First-principles data

Formula, Symmetry, Case, Theory, Volume [Å³ per atom], experiment
Sr2MnVO6, P4/mmm, -, PET-OMat-S (machine-learned potential), 12.0, -
KPtS6I, P312, -, MACE-MPA-0 (machine-learned potential), 30.0, -
wurtzite CdS, P63mc, (0001) in-plane biaxial strain of +1.5%, PET-OMat-S (machine-learned potential), 26.6, unstrained CdS (P63mc): volume 25.12 Å³/atom (diffraction)
ordered In0.5Ga1.5O3, R3, (0001) in-plane biaxial strain of +2.4%, GFN1-xTB (tight binding), 11.4, -